Computed values

HSE06 hybrid DFT gives AlGa2InSb4 (I-42m, no. 121) a unit-cell parameter a of 6.245 Å, a unit-cell parameter c of 12.50 Å, a mass per unit volume of 5.233 g/cm3 and a nearest-neighbor distance averaged over all atoms of 2.686 Å.
HSE06 hybrid DFT gives VNb2TiN4 (Pmm2, no. 25) a calculated bandgap energy of 0.00 eV.
PET-MAD-S 1.6 (machine-learned potential) gives W2ZrSi6 (C222, no. 21) a Hill-averaged shear modulus GH of 141.9 GPa, a Young's modulus (Voigt–Reuss–Hill average) of 335.6 GPa, a Poisson's ratio (Voigt–Reuss–Hill average) of 0.182, an aggregate compressional wave velocity VP of 6.693 km s⁻¹, a polycrystalline transverse sound velocity of 4.172 km s⁻¹ and an elastic Debye temperature θD of 565.3 K.
DFT-LDA gives Bi3S3O2 (I4/mmm) (remark: doubtful: it includes the strain energy of another functional's geometry) a heat of formation of -0.95 eV per atom.
r2SCAN meta-GGA gives Al4C2SSe (I-4, no. 82) a frequency of the lowest Γ-point optical mode (negative values denote imaginary frequencies) of 173.8 1/cm, an ε∞ (isotropic average) of 6.323 and a static refractive index n(0) averaged over directions of 2.514.
HSE06 hybrid DFT gives V2HfSrO8 (C2/m, no. 12) (uniaxial strain ∥ [001]: +1.5%, transverse dimensions constant) a calculated direct band gap of 4.702 eV.
HSE06+BSE predicts that ZrMgSiO5 (Cc, no. 9) has an Eb (lowest direct exciton) of 1.101 eV, an E_opt (first bright exciton) of 5.153 eV and a n_BSE(589 nm) of 1.925.
HSE06 hybrid DFT predicts that AuTiZr2 (P4/mmm, no. 123) has an electronic DOS in a window of about ±0.2 eV centered on the Fermi energy of 0.630 states/eV per atom and an average electron speed at the Fermi level of 2.995 10⁵ m/s.
r2SCAN meta-GGA predicts that t-ZrO2 (+1% biaxial strain parallel to (100)) has a frequency of the lowest Γ-point optical mode (negative values denote imaginary frequencies) of 59.03 1/cm, an average lattice thermal conductivity at room temperature of 4.572 W/mK, a lattice thermal conductivity κ⊥ (normal to c) at room temperature of 5.119 W/mK, a κph ∥ c at room temperature of 3.479 W/mK and an average κL at room temperature (isotopically pure) of 4.584 W/mK. As measured, unstrained ZrO2 (P42/nmc) has a thermal conductivity of 2.3 W/(m K) (TZP ceramic). As measured, unstrained ZrO2 (tetragonal, P42/nmc) has a thermal conductivity of 2.5 W/(m K) (ceramic, 293 K, Y2O3-stabilised (Y-TZP)).
HSE06+D3 predicts that PbBrI (R-3m, no. 166) has a calculated bandgap energy of 2.83 eV.
rVV10 predicts that MoVTe4 (P-6m2) (-4.5% uniaxial strain along [1-100], other dimensions held) (remark: without LO-TO splitting) has a highest Γ-point phonon frequency of 289 1/cm.
HSE06 hybrid DFT predicts that orthorhombic NiGe (uniaxial strain ∥ [001]: -2%) has a cell volume per atom of 13.1 A^3/atom. In the lab, unstrained NiGe (Pnma) shows a volume of 13.40 Å³/atom (diffraction).